GGA-PBE gives tetragonal ordered In0.75Ga0.25Se (I-42m, No. 121) an atomic volume of 28.7 Å^3/atom.
GGA-PBE gives CoNi3Al4 (R-3m) an atomic volume of 12.1 Å^3/atom.
PBEsol+D3(BJ) gives orthorhombic BaCl2 (Pnma, No. 62) (-2.25% (100) biaxial strain) an atomic volume of 26.7 Å^3/atom. When unstrained BaCl2 (Pnma) is measured, the volume is 29.24 Å³/atom (diffraction).
SevenNet-0 (machine-learned potential) gives hexagonal ordered Sn0.5Ge0.5 (P63/mmc, No. 194) an atomic volume of 25.4 Å^3/atom.
EAM (force field) gives Fe6PtPd (P4/mmm) an atomic volume of 12.3 Å^3/atom.
PET-OMAD-S (machine-learned potential) predicts that rhombohedral ZrNb3C4 (R-3m, No. 166) (-1.5% (0001) biaxial strain) has an atomic volume of 11.2 Å^3/atom.
GFN1-xTB (tight binding) gives rhombohedral GaAl6As7 (R3m, No. 160) an atomic volume of 22.0 Å^3/atom.
SevenNet-0 (machine-learned potential) predicts that monoclinic AuFeTe2 (Cm, No. 8) (uniaxial strain ∥ [100]: +4.5%) has an atomic volume of 28.8 Å^3/atom.
MACE-MPA-0+D3(BJ) (machine-learned potential) predicts that tetragonal ordered Hf0.5Zr0.5O2 (P-4m2, No. 115) (+3.6% (001) biaxial strain) has an atomic volume of 12.0 Å^3/atom.
GGA-PBEsol predicts that tetragonal ZnSn (I-4m2, No. 119) has an atomic volume of 21.6 Å^3/atom.
rigid-ion Morse (force field) gives tetragonal ordered Sr0.5Ca0.5TiO3 (I-42m, No. 121) (-3.6% (001) biaxial strain) an atomic volume of 11.3 Å^3/atom.
PET-OMat-S+D3(BJ) (machine-learned potential) gives trigonal ordered W0.5Mo0.5SeTe (P3m1, No. 156) (external pressure of 4.5 GPa) an atomic volume of 20.6 Å^3/atom.
GGA-PBEsol predicts that tetragonal FePt2Cu (P4/mmm, No. 123) (remark: not the ground state) has an atomic volume of 13.4 Å^3/atom.
r²SCAN+rVV10 predicts that tetragonal Ca2SnPBr3 (P4/mmm, No. 123) has an atomic volume of 29.1 Å^3/atom.
MACE-MPA-0+D3(BJ) (machine-learned potential) gives rhombohedral Bi2Se3 (R-3m) an atomic volume of 28.3 Å^3/atom. In experiments on it, the volume is 28.38 Å³/atom (diffraction).
PW91 predicts that rock-salt AgCl (Fm-3m) has an atomic volume of 21.9 Å^3/atom. As measured, it has a volume of 21.33 Å³/atom (diffraction).